Q: What does r²SCAN give for Sr2Ca3O5 (C2/m)?
A: The formation energy per atom is -3.1 eV atom⁻¹.

Q: What does r²SCAN+DMFT at 600 K with a fixed double counting give for Nb2Mn3Al (P6_3/mmc) (double counting: fixed, bands: r2scan, kelvin: 600)?
A: The proportion of states on the magnetic ions at the poorer edge of the DMFT band gap, defined as 0 if the gap is absent or set by a broad band is 0.00 %.

Task: estimate the r²SCAN+rVV10 result for Hf6AlP2 (I4/mmm).
Answer: formation energy per atom -0.6 eV atom⁻¹

Task: estimate the r²SCAN+rVV10 result for ZrP2O5F4 (P2_1/m).
Answer: formation energy per atom -3.0 eV atom⁻¹

Task: estimate the r²SCAN result for CoInSn2 (P-3m1).
Answer: formation energy per atom 0.1 eV atom⁻¹

Task: estimate the r²SCAN result for the (0001) surface plane of Mn2Fe2Co (R-3m).
Answer: γ_surf 2.3 J/m2

Q: What does r²SCAN+U give for Al3TiO6 (P1)?
A: The calculated electronic band gap is 1.9 eV.

Task: estimate the r²SCAN+rVV10 result for IrSb2O5 (Cc) (remark: the magnetic order is undecided).
Answer: net magnetization 0.0 μ_B/atom

Task: estimate the HSE06 result for Lu2B4O9 (C2).
Answer: calculated electronic band gap 6.3 eV

Task: estimate the r²SCAN result for TaVGe2 (C2/m).
Answer: maximum local magnetic moment 0.91 μB, volume magnetization μ_0M 0.00 T, magnitude of the spin polarisation P at the Fermi energy 0.00 % and lowest energy among non-FM spin configurations, referenced to FM -21 meV per magnetic atom

Q: What does the RPA on formation and cohesion (on r²SCAN's orbitals) give for RbScS2 (R-3m)?
A: The E_f (RPA) is -2.01 eV atom⁻¹.

Task: estimate the r²SCAN+rVV10 result for Ge3Se4 (C2/m).
Answer: density ρ 4.74 g/cm3, E_hull (compound itself excluded from the hull) 7 meV atom⁻¹ and cohesive energy 3.54 eV atom⁻¹

Q: What does r²SCAN+rVV10 give for CoNi2Zn2P2S2 (Amm2)?
A: The atomic volume is 15 Å³/atom.

Task: estimate the r²SCAN+rVV10 result for BiScSe3 (P6_3/mmc).
Answer: density ρ 5.71 g/cm3, E_hull (compound itself excluded from the hull) 146 meV atom⁻¹ and cohesive energy 4.03 eV atom⁻¹

Q: What does HSE06 give for CrVSiO4F (C2/c)?
A: The calculated electronic band gap is 0.0 eV.

Q: What does r²SCAN give for Cs5KAsI3 (Amm2)?
A: The atomic volume is 59 Å³/atom.

Task: estimate the r²SCAN result for Ca2GaSnN3 (P-1).
Answer: atomic volume 15 Å³/atom

Task: estimate the HSE06 result for Zn3Be2SiP2Se4 (Cm).
Answer: calculated E_g (direct) 2.97 eV

Task: estimate the r²SCAN+rVV10 result for MgF2 (Pbcn) (no spin).
Answer: atomic volume 11 Å³/atom
Experiment gives MgF2 (P42/mnm) a volume of 10.73 Å³/atom (diffraction).

Q: What does r²SCAN+rVV10 give for GeS2 (Fd-3m)?
A: The atomic volume is 19 Å³/atom.
Measurements on GeS2 (I-42d) find a volume of 22.88 Å³/atom (diffraction).

Q: What does r²SCAN give for the (1 0 0) surface plane of LiMgNi2Ti8N12 (C2/m)?
A: The γ_surf is 1.1 J/m2.

Task: estimate the HSE06 result for Sr2RuH6 (Fm-3m).
Answer: calculated electronic band gap 3.6 eV

Task: estimate the DD-RSH-CAM with spin-orbit coupling result for NbO2F (R3).
Answer: calculated DD-RSH-CAM direct–fundamental gap difference E_g,dir − E_g 0.00 eV

Q: What does r²SCAN+U give for MgMn8V3W4O24 (R3) (remark: the magnetic order is undecided)?
A: The net magnetization is 0.0 μ_B/atom.